Computed values

Ti2N [P63/mmc] by hybrid DFT (HSE06) → volume 12.4 Å³ per atom; vs measured: Ti2N (I41/amd): volume 12.58 Å³/atom (diffraction)
SrCaCdAsSb [Cmc2_1, #36], [100] axis strained uniaxially by -2% by MACE-MPA-0 (machine-learned potential) → volume 29.3 Å³ per atom
P (phosphorus) [R-3m, #166] by r2SCAN+D3(BJ) → volume 25.6 Å³ per atom; vs measured: P (Cmce): volume 19.03 Å³/atom (293 K, diffraction)
SnPbGe4S2Te4 [Cm], +1.5% biaxial strain in the (001) plane by DFT (r2SCAN) → volume 28.2 Å³ per atom
MgZr2Rh [P4mm, #99], [110] axis strained uniaxially by +0.5% by hybrid DFT (HSE06) → volume 19.6 Å³ per atom
ordered WSi1.75Ge0.25 [Imm2, #44] by vdW-DF3-opt1 → volume 13.8 Å³ per atom
NaAlPH [P6_3mc, #186] by PET-OMat-S (machine-learned potential) → volume 17.7 Å³ per atom
YPb2SbO6 [C2/m] by SevenNet-0 (machine-learned potential) → volume 14.8 Å³ per atom; vs measured: YPb2SbO6 (C2/c): volume 14.33 Å³/atom (300 K, diffraction)
Mg2Hg2S3Se [R3m], -2% biaxial strain in the (11-20) plane by HISS → volume 24.3 Å³ per atom
pyrite-type PbO2 [Pa-3] by DFT (LDA) → volume 12.4 Å³ per atom; vs measured: PbO2 (P42/mnm): volume 13.88 Å³/atom (diffraction)
Hf3Sn [Pm-3m, #221] by AM05 → volume 20.9 Å³ per atom
YNi4Sn [Cmmm, #65] by OFR2 → volume 14.8 Å³ per atom